DFT results

Task: estimate the RPBE result for rhombohedral CdHgTeSe [R3m, no. 160] (remark: relaxed again to a volume 10% larger than its try's).
Answer: RPBE ΔE_ads(*H) 0.82 eV

Q: What does PBEsol give for orthorhombic AgLaSi2 [Cmcm, no. 63]?
A: The D_calc is 6.37 g/cm³, the ΔE vs. competing phases is -11 meV per atom and the density of states at the Fermi level is 0.27 per eV per atom.

Q: What does r2SCAN give for the (20-21) surface of CaRh3B2 [P6/mmm]?
A: The E_surf is 1.9 J m-2.

Q: What does HSEsol give for Cs2CaTe2 [Ibam]?
A: The magnetization M is 0.0 μB per atom.

Task: estimate the r2SCAN+U result for the (0 1 1) facet of triclinic Mo15WY16O48 [P-1, no. 2] (remark: may be polar).
Answer: E_surf 1.8 J m-2

Q: What does r2SCAN give for the (301) surface of TiPt8 [I4/mmm]?
A: The work function Φ is 5.4 eV.

Task: estimate the r2SCAN+rVV10 result for tetragonal MgCu2SiS4 [I-42m, no. 121] (remark: with most of the surface rearranged).
Answer: elongation of the equilibrium crystal shape 1, particle flatness (Wulff model) 1.31, area fraction of the dominant facet family in the Wulff shape 28 %, mean specific surface energy of the Wulff polyhedron 0.77 J m-2, ΔEf (5 nm particle) -0.734 eV/atom and ECS sphericity 0.95

Q: What does HSE06 with spin-orbit coupling where it matters, at 300 K give for monoclinic ZnCu2SiTe2S2 [C2, no. 5] (carriers: holes)?
A: The density of states effective mass of holes calculated with the HSE06 hybrid functional is 0.61 m_e.

Task: estimate the G₀W₀@r2SCAN result for trigonal Bi4SiTe7 [P-3m1, no. 164].
Answer: quasi-particle gap from single-shot GW 0.98 eV

Q: What does r2SCAN+rVV10 give for monoclinic In2Mg2Te5 [C2, no. 5] (no spin)?
A: The D_calc is 4.84 g/cm³ and the atomization energy per atom is 3.07 eV/atom.

Task: estimate the HSE06 result for tetragonal BeCaO2 [I-42d, no. 122].
Answer: E_f -2.7 eV/atom

Task: estimate the r2SCAN+rVV10 result for hexagonal Ga3Y [P63/mmc, no. 194].
Answer: D_calc 6.53 g/cm³, ΔE vs. competing phases 4 meV per atom, atomization energy per atom 3.96 eV/atom and density of states at the Fermi level 0.25 per eV per atom

Task: estimate the r2SCAN+rVV10 result for tetragonal Re3Ta5 [P4/mmm, no. 123].
Answer: E_f -0.4 eV/atom

Q: What does r2SCAN+rVV10 give for tetragonal HgMgSi2As4 [I-4, no. 82]?
A: The mean atomic volume is 23 Å³/atom.

Task: estimate the r2SCAN result for H(i) in orthorhombic Zn2HgO3 [Fdd2, no. 43].
Answer: interstitial hydrogen binding energy 0.66 eV, excess volume of the cell with one added H atom over the pristine cell 6.9 Å^3 and change in total cell magnetisation on addition of one hydrogen atom 0.00 Bohr magnetons

Q: What does r2SCAN+rVV10 give for the (2 1 3) facet of tetragonal diplatinum silicide [I4/mmm, no. 139]?
A: The E_surf is 1.8 J m-2.

Q: What does r2SCAN give for trigonal NiAs2O6 [P-31m, no. 162]?
A: The theoretical minimum direct band gap is 3.02 eV and the theoretical band gap with SOC is 2.94 eV.

Q: What does HISS give for rhombohedral barium zirconium borate [R-3c, no. 167]?
A: The theoretical HISS band gap is 6.99 eV and the theoretical smallest vertical gap relative to the band gap Eg, both from HISS is 0.00 eV.

Task: estimate the HSE06 result for BiTiNbO6 [Pna21].
Answer: theoretical band gap Eg 3.7 eV

Q: What does r2SCAN give for hexagonal Ag3Y7 [P63mc, no. 186]?
A: The average formation energy E_f for a vacancy set is 1.18 eV.

Task: estimate the the study of adsorption in BEEF-vdW (on RPBE's structures) result for the (1 1 1) facet of cubic Al3Ga4Ni3 [Im-3m, no. 229].
Answer: Bayesian error estimate σ for the adsorption energy of hydrogen (BEEF-vdW) 0.07 eV, BEEF-vdW uncertainty in the adsorption energy of CO 0.11 eV and Bayesian error estimate (BEEF-vdW) for the difference in hydrogen and CO adsorption energies 0.07 eV

Task: estimate the RPBE result for the (1 1 0) facet of orthorhombic Cd2HgY [Cmcm, no. 63] (remark: on (110), next to Y).
Answer: Ea(H2(g) dissociative adsorption, RPBE) 0.437 eV and RPBE transition-state energy for H2 dissociation 0.44 eV

Q: What does r2SCAN+D4 give for triclinic ZrGe16Si15S48 [P1, no. 1]?
A: The E_f is -0.6 eV/atom.

Task: estimate the r2SCAN result for DyMnGe [Pnma].
Answer: incompressibility 83 GPa

Task: estimate the r2SCAN result for the (101) surface of FeZn [P4/mmm].
Answer: E_surf 1.7 J m-2

Q: What does PBEsol give for hexagonal pentacopper silicide [P-62m, no. 189]?
A: The D_calc is 8.38 g/cm³, the ΔE vs. competing phases is 6 meV per atom and the density of states at the Fermi level is 0.33 per eV per atom.
As measured, Cu5Si (cubic, P4332) has a density of 7.9 g/cm³.

Q: What does the study of doping limits (r2SCAN, against HSE06's band edges) give for Mg3SeS2 [P-3m1]?
A: The p-type pinning level E_pin − E_VBM is -0.17 eV and the n-type doping limit (E_CBM − EF) is -0.008 eV.

Task: estimate the HSE06 result for orthorhombic InTmRa2Se5 [Cmc21, no. 36] (remark: 4f levels left out).
Answer: theoretical band gap Eg 2.0 eV

Task: estimate the r2SCAN result for the (1 1 1) facet of triclinic Zr15CrPb16O48 [P1, no. 1].
Answer: E_surf 1.1 J m-2

Task: estimate the HSE06 result for X2-yttrium orthosilicate.
Answer: theoretical minimum direct band gap 6.51 eV
In experiments on it, the optical gap is 6.69 eV (8 K).

Task: estimate the r2SCAN result for the (113) surface of Pt4Si [P4/nmm].
Answer: work function Φ 5.5 eV

Task: estimate the r2SCAN result for SrMg9Pt2 [I41/amd].
Answer: incompressibility 50 GPa